Simulation summary

We ran HSE06+D3 on CNH6F (R3m, No. 160) ((0001) biaxial strain, ε = +0.5%) (remark: doubtful: two programs disagree under rVV10) and found that its lattice parameter c is 13.27 Å. We ran GGA-PBEsol on CuZr2 (C2/m, No. 12) and found that its volume is 18.8 Å³/atom. In experiments on CuZr2 (I4/mmm), the volume is 19.33 Å³/atom (diffraction). When AgGaMg2Te4 (I-42m, No. 121) (+3% strain applied along the [001] axis) is calculated with GGA-PBEsol, the frequency of the lowest Γ-point optical mode (negative values denote imaginary frequencies) is 38.22 cm^-1. We ran HSE on Au2GaY3 (P4/mmm, No. 123) (+1.5% strain applied along the [100] axis) (remark: without LO-TO splitting) and found that its highest Γ-point phonon frequency is 172 cm^-1. We ran r2SCAN+D3(BJ) on SrAgO2 (C2/m) (+2.4% uniaxial strain along [001]) and found that its volume is 15.3 Å³/atom. We ran GGA-PBEsol on AcZn2VN4 (I-42m) and found that its Debye characteristic temperature from elastic data is 374.5 K. We ran HSE03 on Ba3PbSn2O9 (P-3m1) (remark: without LO-TO splitting) and found that its highest Γ-point phonon frequency is 749 cm^-1. When ordered CaS0.5Se0.5 (P4/mmm, No. 123) ((001) biaxial strain, ε = -0.75%) is calculated with r2SCAN0, the calculated minimum direct energy gap is 4.173 eV. We ran GGA-PBEsol on Ga3P2Sb (I-4m2, No. 119) and found that its frequency of the lowest Γ-point optical mode (negative values denote imaginary frequencies) is 60.51 cm^-1, its lattice thermal conductivity (κ_xx + κ_yy + κ_zz)/3 at 300 K is 22.56 W/(m K), its κ_L (⊥ c, 300 K) is 25.92 W/(m K) and its mean κ_lat of the monoisotopic crystal at T = 300 K is 23.40 W/(m K). When MoSnSSe3 (P3m1) is calculated with HISS+SOC, the near-Fermi-level density of states (DOS, window half-width ≈ 0.2 eV) is 0.190 states/eV per atom. When MnSiO3 (R-3) is calculated with GGA-PBEsol, the calculated bandgap is 2.19 eV. When ordered MgSe0.5S0.5 (P-4m2, No. 115) (superlattice period 4 + 4) is calculated with B1WC, the calculated bandgap is 3.73 eV.